Calculated properties

DFT (PBE) gives ScPO4 (space group I-4) (remark: without LO-TO splitting) a maximum zone-center phonon frequency (no LO-TO splitting) of 1060 cm-1.
SevenNet-l3i5 (machine-learned potential) predicts that Pb2GeSiO8 (space group P3) (remark: without LO-TO splitting) has a maximum zone-center phonon frequency (no LO-TO splitting) of 954 cm-1.
optB88-vdW predicts that 2H-TaS2 (at 1.5 gigapascals) (remark: without LO-TO splitting) has a maximum zone-center phonon frequency (no LO-TO splitting) of 406 cm-1. Experimentally, TaS2 (2H, P63/mmc) at ambient pressure has a highest zone-centre phonon of 400 cm⁻¹ (Raman spectroscopy).
MACE-MPA-0 (machine-learned potential) predicts that Cd3HgS2Se2 (space group Pmm2) (remark: without LO-TO splitting) has a maximum zone-center phonon frequency (no LO-TO splitting) of 251 cm-1.
PBE+D3(BJ) predicts that RbPbBr2I (space group P4/mmm) (remark: without LO-TO splitting) has a maximum zone-center phonon frequency (no LO-TO splitting) of 106 cm-1.
DFT (PBE) gives CsLi3O2 (space group P-3m1) (remark: without LO-TO splitting) a maximum zone-center phonon frequency (no LO-TO splitting) of 858 cm-1.
PBE+D3(BJ) gives MgZnO2 (space group Pmma) ((100) in-plane biaxial strain of +1%) (remark: without LO-TO splitting) a maximum zone-center phonon frequency (no LO-TO splitting) of 523 cm-1.
EAM (force field) gives NiAgCu (space group P3m1) (remark: without LO-TO splitting) a maximum zone-center phonon frequency (no LO-TO splitting) of 232 cm-1.
MACE-MPA-0 (machine-learned potential) gives C2Ge5Si5 (space group P3m1) (remark: without LO-TO splitting) a maximum zone-center phonon frequency (no LO-TO splitting) of 644 cm-1.
PET-MAD-S 1.6 (machine-learned potential) predicts that Rh2ZnGe3 (space group Fmm2) (remark: without LO-TO splitting) has a maximum zone-center phonon frequency (no LO-TO splitting) of 277 cm-1.
SevenNet-l3i5 (machine-learned potential) predicts that B3P2N (space group Cmc2_1) (remark: doubtful: it relaxed to a cell whose proportions differ from the given one's by over 8%; without LO-TO splitting) has a maximum zone-center phonon frequency (no LO-TO splitting) of 919 cm-1.
r2SCAN+rVV10 predicts that GeSb2S2Te2 (space group R3m) (remark: without LO-TO splitting) has a maximum zone-center phonon frequency (no LO-TO splitting) of 243 cm-1.
PET-OMAD-S+D3(BJ) (machine-learned potential) gives BiSbSe2Te (space group R3m) (remark: without LO-TO splitting) a maximum zone-center phonon frequency (no LO-TO splitting) of 196 cm-1. When it is measured, the highest zone-centre phonon is 186.6 cm⁻¹ (5 K, polarised Raman scattering).
PET-OMAD-S (machine-learned potential) gives MgAuSn (space group F-43m) (cell parameters taken from MgCuSn) (remark: without LO-TO splitting) a maximum zone-center phonon frequency (no LO-TO splitting) of 270 cm-1.
DFT (PBEsol) predicts that KPCO (space group R3m) (remark: without LO-TO splitting) has a maximum zone-center phonon frequency (no LO-TO splitting) of 1794 cm-1.
rigid-ion Morse (force field) predicts that Ba2SrZr3O9 (space group Pmm2) (remark: doubtful; without LO-TO splitting) has a maximum zone-center phonon frequency (no LO-TO splitting) of 880 cm-1.
PET-OMat-S (machine-learned potential) predicts that TaTi2RuSi4 (space group Pmmm) (remark: without LO-TO splitting) has a maximum zone-center phonon frequency (no LO-TO splitting) of 393 cm-1.
GFN1-xTB (tight binding) predicts that ZrWSe4 (space group Pc) (remark: doubtful: it relaxed to a cell whose proportions differ from the given one's by over 8%; without LO-TO splitting) has a maximum zone-center phonon frequency (no LO-TO splitting) of 240 cm-1.
DFT (PBEsol) predicts that NiPd (space group P-6m2) (remark: without LO-TO splitting) has a maximum zone-center phonon frequency (no LO-TO splitting) of 262 cm-1.
PET-OMat-S (machine-learned potential) gives Ni3ZnN (space group Pm-3m) (remark: without LO-TO splitting) a maximum zone-center phonon frequency (no LO-TO splitting) of 590 cm-1.
DFT (PBEsol) gives NbNiSi (space group F-43m) (remark: without LO-TO splitting) a maximum zone-center phonon frequency (no LO-TO splitting) of 307 cm-1.
DFT (PBEsol) gives AlB2-type BaGa2 (remark: without LO-TO splitting) a maximum zone-center phonon frequency (no LO-TO splitting) of 200 cm-1.
DFT-LDA gives cubic perovskite LaAlO3 ((001) in-plane biaxial strain of +2.25%) (remark: without LO-TO splitting) a maximum zone-center phonon frequency (no LO-TO splitting) of 754 cm-1.
DFT (PBE) predicts that griceite (LiF) (remark: without LO-TO splitting) has a maximum zone-center phonon frequency (no LO-TO splitting) of 273 cm-1. Experimentally, it has a highest zone-centre phonon of 305.2 cm⁻¹.
SevenNet-l3i5 (machine-learned potential) predicts that Pb2SbAuTe5 (space group P3m1) (remark: without LO-TO splitting) has a maximum zone-center phonon frequency (no LO-TO splitting) of 150 cm-1.
PET-MAD-S 1.6 (machine-learned potential) gives Na3AuI4 (space group R-3m) (remark: without LO-TO splitting) a maximum zone-center phonon frequency (no LO-TO splitting) of 180 cm-1.
DFT (PBEsol) predicts that TiSiC2 (space group P3m1) ((11-20) in-plane biaxial strain of +0.8%) (remark: without LO-TO splitting) has a maximum zone-center phonon frequency (no LO-TO splitting) of 714 cm-1.
DFT (PBE) gives PdNiSn8 (space group C222) (remark: without LO-TO splitting) a maximum zone-center phonon frequency (no LO-TO splitting) of 175 cm-1.
SevenNet-0 (machine-learned potential) predicts that Ag2SnCl6 (space group Fm-3m) (remark: without LO-TO splitting) has a maximum zone-center phonon frequency (no LO-TO splitting) of 335 cm-1.
DFT (PBEsol) predicts that TaNbN2 (space group P-6m2) (remark: without LO-TO splitting) has a maximum zone-center phonon frequency (no LO-TO splitting) of 618 cm-1.
DFT (PBEsol) predicts that BiAgO2 (space group R-3m) (remark: without LO-TO splitting) has a maximum zone-center phonon frequency (no LO-TO splitting) of 552 cm-1.
GFN1-xTB (tight binding) predicts that Ga7AlSb2As6 (space group R3) (remark: without LO-TO splitting) has a maximum zone-center phonon frequency (no LO-TO splitting) of 331 cm-1.